Simulation summary

Task: estimate the r²SCAN+rVV10 result for CsAg2I3 (Cmcm, No. 63).
Answer: bulk elastic modulus 14 GPa

Task: estimate the DFT (r2SCAN) result for Sc2ZnSbBr (R-3m, No. 166) (spin polarisation off).
Answer: enthalpy of formation -1.06 eV atom⁻¹

Task: estimate the r²SCAN+U result for CaNiO3 (Pnma, No. 62).
Answer: theoretical minimum direct energy gap 2.02 eV

Q: What does DFT (r2SCAN) give for a (100)-oriented surface of hermannroseite (CaCu(PO4)(OH))?
A: The E_surf is 0.69 J/m².

Task: estimate the hybrid DFT (HSE06) result for InAl3N4 (Pmn21).
Answer: theoretical band gap 3.92 eV

Task: estimate the DFT (r2SCAN) result for a (101)-oriented surface of Ba4SiTe2 (I-42d, No. 122).
Answer: E_surf 0.48 J/m²

Q: What does RPBE give for the (111) surface of HfSi (Cmcm)?
A: The RPBE ΔE_ads(*N) is -1.01 eV, the RPBE ΔE_ads(*O) is -1.35 eV and the DFT-RPBE ΔΔE_ads(N − O) is 0.34 eV.

Task: estimate the r²SCAN+rVV10 result for copper indium selenide (CuInSe2) (C2/c, No. 15).
Answer: atomic volume 24.8 Å³ per atom
As measured, CuInSe2 (I-42d) has a volume of 24.29 Å³/atom (diffraction).

Q: What does DFT (r2SCAN) give for the (101) surface of HfAs2 (Pnma)?
A: The vacuum work function is 4.13 eV.

Q: What does DFT (r2SCAN) give for the point defect He_i in YbRh3Ge2 (Imma, No. 74)?
A: The binding energy (BE) of one additional He atom is -1.40 eV, the V(host + one He atom) − V(host) is 3.3 Å³ and the ΔM_tot of the cell on adding one He atom is 0.03 μ_B.

Task: estimate the hybrid DFT (HSE06) result for RbNaCdTe2 (Cmc21, No. 36).
Answer: theoretical band gap 2.11 eV

Task: estimate the a learned potential (on structures that it relaxed and DFT didn't) result for BiCuO2 (P21/m, No. 11) (ion: O, by: vacancy, directions: 1).
Answer: E_m(V_O) along the lowest-barrier path (MLIP) 0.46 eV

Q: What does hybrid DFT (HSE06) give for Li8Hf7N12 (C2/m, No. 12)?
A: The theoretical minimum direct energy gap is 2.68 eV and the theoretical fundamental gap including spin–orbit effects is 2.14 eV.

Q: What does HSE06+D3 give for Ge2As4S9F2 (C2/m, No. 12)?
A: The theoretical band gap is 1.84 eV.

Q: What does DFT (r2SCAN) give for Ba2Cu3O6 (P42212, No. 94)?
A: The atomic volume is 15.4 Å³ per atom.

Q: What does DFT (r2SCAN) give for Li3Ga2Nb4O8 (P-3m1)?
A: The atomic volume is 10.8 Å³ per atom.